Calculated properties

MgBrF5 (#74) by PBE => average volume per atom 17.7 Å3/atom
WMnCo6 (#187) by r²SCAN => average volume per atom 11.5 Å3/atom
CoOF (#84) by r2SCAN+U => average volume per atom 10.4 Å3/atom
PbV2O6 (#12) by r²SCAN => average volume per atom 13.1 Å3/atom
Zn2AuGaTe4 (I-42m) by r2SCAN+rVV10 => average volume per atom 28.8 Å3/atom
Ho2LuAlS6 (R3) by r2SCAN+rVV10 => average volume per atom 22.3 Å3/atom
cubic perovskite RbHgF3 by PBE => average volume per atom 19.7 Å3/atom; vs lab value: volume 17.86 Å³/atom (diffraction)
MgInF3 (R-3) by r2SCAN+rVV10 => average volume per atom 16.1 Å3/atom
Na3HTe (#221) by HSE06 => average volume per atom 21.1 Å3/atom
Fe2AsSe3 (C2/m), no spin by r2SCAN+rVV10 => average volume per atom 15.9 Å3/atom
K3Te2Se (#189) by r2SCAN+rVV10 => average volume per atom 39.1 Å3/atom
zircon-type YPO4 by PBE => average volume per atom 12.3 Å3/atom; vs lab value: volume 11.94 Å³/atom (diffraction)
antiperovskite Ni3CdN by r2SCAN+rVV10 => average volume per atom 11.0 Å3/atom; vs lab value: volume 11.40 Å³/atom (diffraction)
β-Na2S2 by r2SCAN+rVV10 => average volume per atom 21.5 Å3/atom; vs lab value: Na2S2 (R-3m): volume 26.23 Å³/atom (diffraction)
zinc-blende CdTe (F-43m) by r2SCAN+rVV10 => average volume per atom 34.8 Å3/atom; vs lab value: volume 34.01 Å³/atom (diffraction)
LiThON (#62) by r²SCAN => average volume per atom 14.7 Å3/atom
SmFeO3 (#161) by HSE06 => average volume per atom 11.7 Å3/atom; vs lab value: SmFeO3 (Pnma): volume 11.63 Å³/atom (diffraction)
SrFeSi (#129) by r2SCAN+rVV10 => average volume per atom 21.5 Å3/atom
Cu2Hf3F15 (P2/m) by r²SCAN => average volume per atom 17.7 Å3/atom
MnFe3Co2 (#164) by r²SCAN => average volume per atom 11.7 Å3/atom
Os2B3 (#194) by PBE => average volume per atom 9.7 Å3/atom
PtHg4 (#229) by PBE => average volume per atom 25.8 Å3/atom; vs lab value: volume 23.83 Å³/atom (diffraction)
FeHfF6 (#2) by r²SCAN => average volume per atom 15.1 Å3/atom
CuInI2 (#140) by r2SCAN+rVV10 => average volume per atom 30.1 Å3/atom